Compound; Symmetry; Case; Theory; Remark; Result; observed
Ca2P6O17; P2_1; -; DD-r2SCANH; -; calculated VBM–CBM gap 10.3 eV; -
thallium promethium telluride (TlPm4Te3); Cmmm; -; r2SCAN+rVV10; -; "density 7.71 g/cm^3; energy above the convex hull of competing phases 14 meV per atom; density of states at the Fermi level 0.40 per eV per atom"; -
GeIr2O6; C2/m; -; HSE06 hybrid DFT; -; calculated VBM–CBM gap 0.8 eV; -
hafnium zirconium carbide (HfZr5C6); C2/m; F at an interstitial site (F_i); r2SCAN meta-GGA; -; change in total magnetic moment of the cell on adding one F atom 0.00 μB; -
potassium aluminum arsenide (K3Al2As3); P2_1/m; -; HSE06 hybrid DFT; -; calculated smallest valence-to-conduction band separation at the same k-point 2.09 eV; -
intermetallic Ni5GaAl2; I4/mmm; -; r2SCAN meta-GGA; -; magnetic moment 0.0 μ_B/atom; -
WSiO5; P4/n; -; r2SCAN meta-GGA; -; atomic volume 12 A^3/atom; -
intermetallic Ba2Pd3; Cmcm; -; r2SCAN meta-GGA; -; "density 7.10 g/cm^3; energy above the convex hull of competing phases 80 meV per atom; atomization energy per atom 3.82 eV atom⁻¹; density of states at the Fermi level 0.19 per eV per atom"; -
lutetium chromium boride (LuCrB4); Cmmm; (010) slab, no spin; r2SCAN+rVV10; -; surface energy γ 3.2 J m⁻²; -
ZnAlSiSb3; Cm; -; HSE06 hybrid DFT; -; "calculated smallest valence-to-conduction band separation at the same k-point 0.71 eV; calculated band-gap energy (incl. SOC) 0.29 eV"; -
dihafnium silicide; I4/mcm; -; r2SCAN meta-GGA; -; "density 11.50 g/cm^3; energy above the convex hull of competing phases -75 meV per atom; atomization energy per atom 6.59 eV atom⁻¹; density of states at the Fermi level 0.38 per eV per atom"; density 11.49 g/cm³ (Al2Cu type)
Ti3FeNi12; P-6m2; -; r2SCAN meta-GGA; -; magnetic moment 0.3 μ_B/atom; -
CuAlSnSe4; I-4; (100) surface; r2SCAN+rVV10; -; surface energy γ 0.6 J m⁻²; -
Na2Sn3O7; Pnma; -; r2SCAN meta-GGA; -; E_f -1.9 eV atom⁻¹; -
Na3GdI3Br3; R3; -; an estimate of Ce³⁺'s light (r2SCAN+U ΔSCF and a learned potential's force constants); -; "estimated Stokes shift for trivalent cerium 0.09 eV; est. emission FWHM per band (Ce³⁺ doublet, 300 K) 112 meV"; -
Na2NiCrF7; Imma; -; HSE06 hybrid DFT; the magnetic order is undecided; magnetic moment 0.1 μ_B/atom; -
Cs2Sn2ICl5; Amm2; P on Cl's site; the study of a defect (r2SCAN+rVV10, against HSE06's band edges); -; defect formation energy (DFE) with E_F at the center of the band gap, under defect-favoring growth conditions 1.34 eV; -
A-lanthanum sesquioxide; -; (11-22) slab; r2SCAN meta-GGA; -; surface energy γ 1.0 J m⁻²; -
rubidium zinc oxide (Rb2Zn3O4); C2/c; -; r2SCAN meta-GGA; -; "modulus of elasticity in shear 31 GPa; E 80 GPa"; -
La3AuN; Pnma; (120) surface; r2SCAN meta-GGA; -; surface energy γ 0.9 J m⁻²; -
ordered CsSe0.5S0.5; P31m; -; r2SCAN meta-GGA; -; bulk modulus B_0 14 GPa; -
scandium niobium phosphide (ScNbP); Pnma; (210) slab; DFT-LDA; -; vacuum work function 4.0 eV; -
Hf2CN; R-3m; -; r2SCAN+rVV10; -; magnetic moment 0.0 μ_B/atom; -
DyTaO4; C2/c; -; r2SCAN meta-GGA; -; atomic volume 12 A^3/atom; DyTaO4 (P2/c): volume 12.36 Å³/atom (diffraction)
Ca4Al2Si2O11; C2; -; PBE0; -; atomic volume 11 A^3/atom; -
Rb3K3Zn4Sn3Se13; R3m; (11-23) slab; r2SCAN+rVV10; may be polar; surface energy γ 0.3 J m⁻²; -
cesium terbium zinc selenide (CsTbZnSe3); Cmcm; -; HSE06 hybrid DFT; 4f levels left out; calculated VBM–CBM gap 3.0 eV; -
Gd4SiS3; I4/mmm; (001) slab; r2SCAN meta-GGA; -; surface energy γ 0.8 J m⁻²; -
inverse spinel dizinc stannate; Imma; start: HSE06; GW (G0W0 from HSE06); -; calculated VBM–CBM gap 3.7 eV; -
Cu16Zn8Sn7WS32; Cm; -; r2SCANh; the magnetic order is undecided; magnetic moment 0.0 μ_B/atom; -
intermetallic Fe13Co3; P4/mmm; -; r2SCAN meta-GGA; -; "largest local moment 2.84 μB; net magnetization 2.52 T; absolute value of the spin polarization at E_F 47 %; ferromagnetic stabilization energy relative to the lowest competing magnetic order 195 meV per magnetic atom"; -
intermetallic SrGdRh4; F-43m; -; r2SCAN meta-GGA; -; E_f -0.5 eV atom⁻¹; -